Calculated properties

When MnCd3Se4 (space group P-42m, tetragonal) is calculated with HLE17, the largest spin moment on one atom is 4.464 μB.
We ran DFT-LDA on CoBa2I6 (space group C2/m) and found that its largest spin moment on one atom is 2.251 μB.
We ran HLE17 on Ba2LaRuO6 (space group R-3, rhombohedral) (under biaxial strain of -0.75% in the (0001) plane) (remark: not the ground state) and found that its largest spin moment on one atom is 2.124 μB. Experiment gives unstrained Ba2LaRuO6 (P-1) an ordered moment of 1.96 μB (powder, for Ru, neutron diffraction).
We ran vdW-DF2 on Cs2MoCl5 (space group P4/mmm) (remark: not the ground state) and found that its largest spin moment on one atom is 2.437 μB.
When Mg3NiO4 (space group Pm-3m, cubic) (uniaxial strain ε = -3% along [110]) is calculated with PBEsol+SOC, the largest spin moment on one atom is 1.221 μB and the largest orbital moment on one atom, in size is 0.114 μB.
We ran TASK on VInSbF6 (space group P3, trigonal) and found that its largest spin moment on one atom is 2.786 μB.
When VTe4 (space group C2/c, monoclinic) is calculated with HSE06+D3(BJ), the largest spin moment on one atom is 1.958 μB.
We ran HSE on BaSrLaRuO6 (space group R3) (+3% uniaxial strain along [11-20]) (remark: not the ground state) and found that its largest spin moment on one atom is 1.889 μB, its energy relative to the unstrained cell is 5.255 meV/atom and its uniaxial stress, positive in tension is 3.838 GPa.
We ran GGA-PBEsol on ilmenite-type sodium manganese trichloride (under biaxial strain of -3% in the (11-20) plane) and found that its largest spin moment on one atom is 4.426 μB, its energy relative to the unstrained cell is 5.850 meV/atom and its mean in-plane stress, positive in tension is -1.396 GPa.
We ran r2SCAN+rVV10 on cubic MnZrF6 (space group Fm-3m) (-1% biaxial strain in the (001) plane) and found that its largest spin moment on one atom is 4.403 μB, its energy relative to the unstrained cell is 2.282 meV/atom and its mean in-plane stress, positive in tension is -2.184 GPa.
We ran HSE on Ba2Li2CoO2Se2 (space group I4/mmm, tetragonal) and found that its largest spin moment on one atom is 2.451 μB.
We ran M06-SX on Co3InN (space group Pm-3m, cubic) and found that its largest spin moment on one atom is 1.104 μB.
We ran PBEsol+U on BiCrF6 (space group R-3, rhombohedral) and found that its largest spin moment on one atom is 2.891 μB.
We ran rMGGAC on oxygen (O) (space group P4_2/mnm, tetragonal) and found that its largest spin moment on one atom is 0.832 μB.
When VF3 (space group Pm-3m) is calculated with HSE, the largest spin moment on one atom is 1.915 μB.
We ran GGA-PBEsol on wolframite-type nickel(II) molybdate (space group P2/c, monoclinic) (uniaxial strain ε = +2.4% along [100]) (remark: not the ground state) and found that its largest spin moment on one atom is 1.485 μB, its energy relative to the unstrained cell is 2.707 meV/atom and its uniaxial stress, positive in tension is 3.572 GPa. In experiments on unstrained NiMoO4 (C2/m), the ordered moment is 1.62 μB (for Ni, 1.5 K, neutron powder diffraction).
When spinel nickel orthogermanate (at 16 gigapascals) is calculated with optB88-vdW+U, the largest spin moment on one atom is 1.744 μB. In the lab, Ni2GeO4 (spinel, Fd-3m) at ambient pressure shows an ordered moment of 2.2 μB (for Ni, neutron diffraction).
When Fr2RhF5 (space group P4/mmm, tetragonal) is calculated with r2SCAN+D3(BJ), the largest spin moment on one atom is 0.000 μB.
When CuSnF6 (space group P-1) is calculated with vdW-DF-cx, the largest spin moment on one atom is 0.750 μB.
When CaInVF6 (space group P312) (-2.25% uniaxial strain along [0001], other dimensions held) is calculated with r²SCAN, the largest spin moment on one atom is 1.648 μB.
When Cu2SnSiO6 (space group Pmm2, orthorhombic) (+1.5% shear deformation between [100] and [010]) is calculated with GGA-PBEsol (remark: not the ground state; doubtful: it relaxed to a cell whose proportions differ from the given one's by over 8%), the largest spin moment on one atom is 0.608 μB, the energy relative to the unstrained cell is 0.208 meV/atom and the shear stress is 0.370 GPa.
We ran DFT-LDA on NaMoIn2F6 (space group Fm-3m) and found that its largest spin moment on one atom is 2.875 μB.
When rosiaite-type manganese(II) antimonate is calculated with HISS, the largest spin moment on one atom is 4.571 μB. When MnSb2O6 (trigonal chiral P321) is measured, the ordered moment is 4.6 μB (for Mn, 2.6 K, neutron powder diffraction).
We ran MS0 on NiO (space group R-3m) and found that its largest spin moment on one atom is 1.600 μB. When it is measured, the ordered moment is 2 μB (rhombohedral, for Ni, neutron diffraction).
When CuAgMnSiTe4 (space group I-4, tetragonal) (keeping the CuAgHgSiTe4 lattice) is calculated with r²SCAN, the largest spin moment on one atom is 4.558 μB.
We ran HISS on vanadous chloride (VCl2) (space group C2/m, monoclinic) (+1.5% shear deformation between [010] and [001]) and found that its largest spin moment on one atom is 2.634 μB.
When barium gadolinium tantalum oxide (Ba2GdTaO6) (space group Fm-3m, cubic) (keeping the Ba2ScTaO6 lattice) is calculated with GGA-PBEsol, the largest spin moment on one atom is 6.736 μB.
We ran r²SCAN on K2RuClBr5 (space group I4mm, tetragonal) (remark: doubtful: it relaxed to a cell whose proportions differ from the given one's by over 8%) and found that its largest spin moment on one atom is 1.455 μB.
When Ba2RuAlO6 (space group Fm-3m, cubic) (+1.5% shear deformation between [110] and [001]) is calculated with r²SCAN (remark: not the ground state), the largest spin moment on one atom is 1.688 μB, the energy relative to the unstrained cell is 1.152 meV/atom and the shear stress is 1.998 GPa.
We ran GGA-PBEsol on monoclinic wolframite-type cupric tungstate (space group P2/c, monoclinic) (under biaxial strain of +3% in the (010) plane) (remark: not the ground state) and found that its largest spin moment on one atom is 0.603 μB. Experimentally, unstrained CuWO4 (P-1) has an ordered moment of 0.67 μB (for Cu).
We ran MS-B86bl on CaFe2HfO6 (space group R3) (remark: not the ground state) and found that its largest spin moment on one atom is 4.115 μB.
When BaFe2O6 (space group P-31m, trigonal) is calculated with r2SCAN+SOC (remark: not the ground state), the largest spin moment on one atom is 2.462 μB and the largest orbital moment on one atom, in size is 0.003 μB.